DFT results

Within r²SCAN, B3P (R-3m) is found to have a volume of 12.4 Å³ per atom.
Within HSE, hexagonal LuYF6 (P-6, #174) is found to have a volume of 13.2 Å³ per atom.
hexagonal KBaCrF6 (P63mc, #186) was studied in r²SCAN+U, where its volume equals 14.5 Å³ per atom.
Within r²SCAN+rVV10, Rb2TeS2 (Imm2) is found to have a volume of 31.4 Å³ per atom.
Sr2CrOsO6 (R-3) was studied in PBE+U, where its volume equals 12.2 Å³ per atom.
tetragonal Ba3Tc2O7 (I4/mmm, #139) was studied in r²SCAN, where its volume equals 14.5 Å³ per atom.
Within r²SCAN, hexagonal NbMoH2 (P-6m2, #187) is found to have a volume of 9.4 Å³ per atom.
Within r²SCAN0, LiPF6 (P-31c) is found to have a volume of 10.0 Å³ per atom.
Within r²SCAN, rhombohedral La13Rh4Bi9Te4 (R3, #146) is found to have a volume of 33.0 Å³ per atom.
tetragonal Si3O4Br2Cl2 (I41, #80) was studied in r²SCAN, where its volume equals 29.3 Å³ per atom.
Within GGA-PBE, monoclinic gallium niobate (C2/m, #12) is found to have a volume of 12.8 Å³ per atom. As measured, GaNbO4 (C2) has a volume of 12.59 Å³/atom (diffraction).
Within GGA-PBE, cubic LiMg2Ga (Fm-3m, #225) is found to have a volume of 18.6 Å³ per atom. When LiMg2Ga (Fm-3m) is measured, the volume is 17.72 Å³/atom (diffraction).
cubic Tc3Ge3As4 (Im-3m, #229) was studied in r²SCAN+rVV10, where its volume equals 16.6 Å³ per atom.
t-selenium was studied in GGA-PBE, where its volume equals 29.8 Å³ per atom. In experiments on it, the volume is 27.10 Å³/atom (diffraction).
monoclinic MgBe2Se3 (Cc, #9) was studied in r²SCAN+rVV10, where its volume equals 19.7 Å³ per atom.
Li2TlSb (Fm-3m) was studied in GGA-PBE, where its volume equals 22.1 Å³ per atom.
Within r²SCAN, monoclinic CsTlTa2S6 (Cm, #8) is found to have a volume of 29.7 Å³ per atom.
tetragonal KNaO (P4/nmm, #129) was studied in r²SCAN, where its volume equals 16.1 Å³ per atom.
tetragonal MnFeB (P4/mbm, #127) was studied in r²SCAN, where its volume equals 9.6 Å³ per atom.
Within r²SCAN, orthorhombic YFeGa4 (Pmma, #51) is found to have a volume of 17.0 Å³ per atom.
Within r²SCAN, tetragonal Lu4BC5 (P4/mmm, #123) is found to have a volume of 13.0 Å³ per atom.
triclinic Mn3RhO6 (P1, #1) was studied in r²SCAN+U, where its volume equals 10.4 Å³ per atom.
Within r²SCAN, Tl4CuO2I2 (Ibam) is found to have a volume of 30.1 Å³ per atom.
Within r²SCAN, Ba2LuPaO6 (I4/m) is found to have a volume of 16.4 Å³ per atom.